Simulation summary

the IrZr (131) surface in Cmcm was studied in r²SCAN, where its surface energy γ equals 1.8 J m-2. HgCu2SiS4 in Pmn21 (temperature: 300, mass of: Hg, mass: 112.4) was studied in Boltzmann equation in r2SCAN, with Hg's mass set to 112.4, where its average lattice thermal conductivity at 300 K (BTE, r2SCAN) with the atomic mass of one element changed equals 1.77 W m-1 K-1, its r2SCAN Boltzmann-transport lattice thermal conductivity κl along the best-conducting direction at 300 K after mass substitution on one element equals 1.94 W m-1 K-1, its κ_lat along the lowest-conductivity axis (T = 300 K, BTE, r²SCAN, mass of one atomic species changed) equals 1.46 W m-1 K-1, its lattice thermal conductivity anisotropy κ_max/κ_min at 300 K with one element's mass changed (BTE, r2SCAN) equals 1.33, its orientationally averaged lattice thermal conductivity κl at 300 K with monoisotopic elements and mass substitution on one species (Peierls–Boltzmann equation, r2SCAN) equals 1.78 W m-1 K-1 and its average frequency-normalised phonon broadening at 300 K from Boltzmann transport in r2SCAN with a modified mass for one element equals 4.20 %. Within r²SCAN, Ti4CNS2 in P-3m1 is found to have a mean atomic volume of 12 Å³/atom. Sc2CdS4 thiospinel was studied in PBEsol, with the gap widened to HSE06's, where its ε∞ (scissor-corrected to the HSE06 gap) equals 6.2 and its static dielectric constant ε0 with a scissor correction to the HSE06 gap equals 15.9. PdTbAs in Pnma (compare: elements) was studied in GGA-PBEsol (remark: 4f levels left out), where its V_PBEsol equals 18.67 Å³/atom and its E_f (PBEsol) equals -1.247 eV per atom. Within r²SCAN, PtPb2O4 in Pbam is found to have a bulk modulus of 52 GPa. Ca14CuCdO16 in Pmmm was studied in r2SCAN+U, where its elastic shear modulus equals 76 GPa and its Young modulus equals 188 GPa. KSrP in Pnma was studied in G0W0@r2SCAN (with r2SCAN's spin-orbit coupling added), where its calculated direct QP gap (G₀W₀+SOC) equals 2.60 eV and its calculated energy difference between the lowest direct and fundamental quasiparticle gaps (G₀W₀ including spin–orbit coupling) equals 0.00 eV. Within HSE, Zn3CdO4 in P3m1 is found to have a calculated smallest direct gap of 1.71 eV. Measurements on Zn3CdO4 (alloy, P63mc) find a band gap of 2.46 eV (film, near-band-edge luminescence). Within HSE, CaSnTeO6 in P312 is found to have a calculated smallest direct gap of 4.84 eV and a calculated Eg^SOC of 4.58 eV. Ga7Li2 in R3m (temperature: 300) was studied in Boltzmann equation in the hybrid HSE06, where its avg. phonon linewidth/frequency (300 K, BTE, HSE06) equals 5.33 % and its wave-like tunneling fraction of κL at 300 K from the Boltzmann transport equation with HSE06 equals 19.36 %. barium diuranate in I41/amd was studied in r²SCAN, where its elastic shear modulus equals 41 GPa and its Young modulus equals 106 GPa. TiAsTe in Immm was studied in Meep, on r2SCAN+rVV10, where its image contrast of the mask's dense lines equals 94.2 % and its reticle-induced offset in best focus between two pitches equals 8.6 nm. Ti2NbPd in Fm-3m was studied in r2SCAN+rVV10, where its bulk modulus equals 160 GPa. Within Boltzmann equation in PET-OMat, on a structure that the potential relaxed and DFT didn't, CaV3O8 in P21/m (temperature: 300, grain: 50) (remark: without scattering by spins) is found to have a MLIP-BTE κl ∥ b at 300 K of 4.05 W m-1 K-1, a phonon thermal conductivity along the c axis at 300 K from the BTE with an ML potential of 2.05 W m-1 K-1 and a mean phonon thermal conductivity κph at 300 K and 50 nm grain size from the Boltzmann transport equation with a machine-learned interatomic potential of 2.09 W m-1 K-1. Within HSE06+D3, thulium aluminium garnet in Ia-3d (remark: 4f levels left out) is found to have a calculated smallest direct gap of 6.59 eV and a calculated Eg^SOC of 6.55 eV. Within r2SCAN+rVV10, olivine-type Mg2GeS4 is found to have a net magnetic moment μ of 0.0 μB/atom. Tl2CuP in R3m was studied in optB86b-vdW, where its heat of formation equals 0.0 eV per atom. The (011) surface of Hf2ZrAlN in Cmcm was studied in r²SCAN, where its surface energy γ equals 2.1 J m-2. Al2CS in Pna21 was studied in at 0 K, r2SCAN+rVV10, where its max. clamped EO coefficient rij equals 0.40 pm/V, its highest clamped EO figure of merit n³r equals 6.2 pm/V and its n³r^S/ε in the optimum orientation (ε ∥ applied field) equals 0.563 pm/V. Within r²SCAN, Sr2LaO3 in Immm is found to have a bulk modulus of 106 GPa. Within r²SCAN, TiCu4Te4 in I-42m is found to have a κL along the highest-κ direction at 300 K (r2SCAN, BTE) of 3.98 W m-1 K-1 and a κL(isotopically pure)/κL(natural) − 1 (r2SCAN, 300 K) of 0.82 %. Within linear response in PBEsol, In2La6O in Fm-3m is found to have a λep of 1.25. Within PBEsol, with independent particles, half-Heusler PdMgSb (gap: HSE06, wavelength: 365, period: 100, width: 30, height: 150) is found to have a n_film(365 nm) of 2.87 and a film extinction coefficient at 365 nm of 2.97. Within QSGW, GaS in R-3m is found to have an Eg^dir (QSGW) of 3.37 eV. When GaS (3-layer polytype, R-3m) is measured, the band gap is 2.55 eV (film, room-temperature photoluminescence). Within GGA-PBEsol, the (331) surface of BaSrNbSiO6 in F-43m is found to have a surface energy γ of 0.8 J m-2. Ga6La4O15 in Ima2 was studied in GGA-PBEsol, where its mean atomic volume equals 13 Å³/atom. Experimentally, it has a volume of 13.54 Å³/atom (293 K, diffraction). Within r2SCAN, from the optical spectrum, PbHgTi10Sb4 in I422 is found to have a plasma frequency of the Drude term of 1.96 eV. In2MoO6 in P42/mnm was studied in AMSET without the carriers' screening of phonons (r2SCAN's bands fitted to HSE06's, with spin-orbit coupling), where its relative contribution of polar optical phonons to electron scattering in the pure crystal at 900 K equals 99 %, its AMSET peak σS² along the most favourable axis divided by σS² along the least favourable axis at equal n-type doping and 900 K equals 3.7, its maximum n-type power factor along the best axis at 900 K (AMSET) equals 4.7 μW/(cm K²), its σ (AMSET, ne = 10¹⁹ cm⁻³, T = 900 K) equals 7 S/cm and its μe (n = 10¹⁹ cm⁻³, 900 K, AMSET) equals 4 cm² V⁻¹ s⁻¹. NaLiTe in Pnma was studied in r²SCAN, where its ion-clamped dielectric constant (r²SCAN) equals 4.79. Within HSE, MnZn3S4 in P3m1 is found to have a calculated band gap of 3.4 eV. Within r2SCAN+rVV10, Bi3Au10Ca2 in R3m is found to have a middle principal plasma frequency normalised by the highest of 1, a planar-surface αs of 43 %, a daylight transmittance at a film thickness of 10 nm of 17 %, a localized surface plasmon resonance quality factor −ε1/ε2 at 1550 nm of 0.00, a reflectance at 1550 nm of 56 % and a reflectance difference between polarizations at 1550 nm of 4 points.